First-principles data

compound & symmetry & system & functional & remark & result & experiment \\
\hline
Pt3Ni5 & P4/mmm & - & BEEF-vdW & - & volume 13.0 Å³/atom & - \\
MnZn & P4/mmm & on the lattice of MnAl & r²SCAN-L & - & net moment 1.52 μB/atom & - \\
Nb$_3$VAu$_2$ & P$\bar{1}$ & - & PBEsol & - & theoretical band gap 0.00 eV & - \\
Li7TaO6 & R3 & +0.5% biaxial strain in the (10-10) plane & GLLB-SC & - & hole mass (harmonic mean over directions) 1.381 m_e & - \\
Ga5Al3TeSe7 & P3m1 & -2.25% biaxial strain in the (0001) plane & HSE06+D3 & - & theoretical band gap 0.81 eV & - \\
MoIr$_2$Co & Ama2 & +3% uniaxial strain along [100], other dimensions held & r2SCAN & - & theoretical band gap 0.00 eV & - \\
C$_5$H$_{11}$NO$_5$ & Cc & at 6 GPa & DD-r²SCANH & - & theoretical band gap 9.01 eV & - \\
La$_2$Cu$_3$Sn$_6$ & I4mm & - & PET-OMat-S (machine-learned potential) & without LO-TO splitting & top optical phonon 214 cm-1 & - \\
rock-salt LaSb & Fm$\bar{3}$m & - & PET-OMat-S (machine-learned potential) & - & volume 35.1 Å³/atom & volume = 33.93 Å³/atom (diffraction) \\
ScCo$_2$Ga$_4$ & R$\bar{3}$m & - & PBEsol & without LO-TO splitting & top optical phonon 299 cm-1 & - \\
AgAlSiTe$_2$Se$_2$ & C2 & C2 order with 33% unlike pairs & rSCAN & doubtful: it includes the strain energy of another functional's geometry & energy relative to the C2 order with 100% unlike pairs 26.02 meV/atom & - \\
Sn9Si2C & P3m1 & -2.4% uniaxial strain along [1-100] & PET-MAD-S 1.6 (machine-learned potential) & - & energy relative to the unstrained cell 2.913 meV/atom; uniaxial stress, positive in tension -1.364 GPa & - \\
Ba$_3$SSe$_2$ & P$\bar{3}$m1 & +2% biaxial strain in the (11-20) plane & PBEsol & - & volume 35.0 Å³/atom & - \\
C$_4$H$_4$GaI$_3$N$_2$ & P$\bar{1}$ & - & HSEsol+SOC & - & theoretical band gap 3.15 eV & - \\
Mg$_6$ZnAl & Amm2 & - & PBEsol & - & volume 20.2 Å³/atom & - \\
Ta5VCo10 & Immm & +1.5% biaxial strain in the (001) plane & r2SCAN & doubtful: it relaxed to a cell whose proportions differ from the given one's by over 8% & volume 13.2 Å³/atom & - \\
Mg2AsN3 & Cmc21 & +3.38% shear strain between [100] and [001] & LAK & - & theoretical band gap 3.66 eV & - \\
Ba4TiRu3O12 & R-3m & at 7.5 GPa & PBEsol & - & net moment 0.12 μB/atom & - \\
TiPt$_2$S$_2$Se$_4$ & P$\bar{3}$m1 & +2% biaxial strain in the (0001) plane, other dimensions held & LAK & - & density of states within about 0.2 eV of the Fermi level 0.275 states/eV per atom & - \\
NpCuTe$_2$ & P2$_1$/c & - & LDA & - & energy of formation -0.22 eV/atom & - \\
ZnTlGaSe$_2$Te$_2$ & C2 & - & r2SCAN & without LO-TO splitting & top optical phonon 242 cm-1 & - \\
LuCu2Si & Cmcm & -1% biaxial strain in the (100) plane & PET-OMat-S (machine-learned potential) & - & energy relative to the unstrained cell 1.637 meV/atom; mean in-plane stress, positive in tension -1.686 GPa & - \\
Hf$_4$FeCu$_3$ & Pmmm & +2.4% biaxial strain in the (001) plane, other dimensions held & PBEsol & - & mean distance to the nearest neighbour 2.726 Å; shortest distance from Cu to its first shell of neighbours 2.737 Å; longest distance from Cu to its first shell of neighbours 3.255 Å & - \\
NaMgSb & P4/nmm & - & GW (G₀W₀@LDA) & - & theoretical band gap 1.65 eV & - \\